Formula & Symmetry & Theory & Remark & Volume per atom [Å3/atom] & expt. \\
\hline
hexagonal Hf$_{3}$Zr$_{3}$GaSb$_{2}$ & P$\bar{6}$2m, #189 & PET-OMAD-S (machine-learned potential) & - & 21.0 & - \\
Ca2HfBiO6 & C2/m, #12 & SevenNet-0 (machine-learned potential) & - & 14.2 & - \\
monoclinic Sb$_{2}$Te$_{3}$ (antimony telluride) & C2/m, #12 & rev-vdW-DF2 & - & 32.7 & Sb2Te3 (R-3m): volume = 31.24 Å³/atom (diffraction) \\
LaAuS2 & Pmma & PET-MAD-S 1.6 (machine-learned potential) & - & 25.3 & - \\
orthorhombic EuMgBi$_{2}$ & Fmmm, #69 & HSE06 & - & 31.2 & - \\
MnNbO4 & I-4m2 & PET-OMat-S (machine-learned potential) & doubtful: it relaxed to a cell whose proportions differ from the given one's by over 8% & 13.0 & - \\
monoclinic HfZr$_{5}$Fe$_{8}$In$_{2}$ & C2/m, #12 & PBEsol & - & 14.9 & - \\
NaLiRu2O6 & C2 & PBEsol & - & 11.1 & - \\
tetragonal Co$_{2}$AgCu & I4/mmm, #139 & r2SCAN & - & 12.8 & - \\
ZnGa2SeTe3 & P1 & PET-OMat-S (machine-learned potential) & - & 30.1 & - \\
Sn4TeSe3 & Pm-3m & SevenNet-l3i5 (machine-learned potential) & - & 29.0 & - \\
cubic ordered Ta$_{0.25}$Nb$_{0.75}$C & Pm$\bar{3}$m, #221 & PET-OMAD-S (machine-learned potential) & - & 11.0 & - \\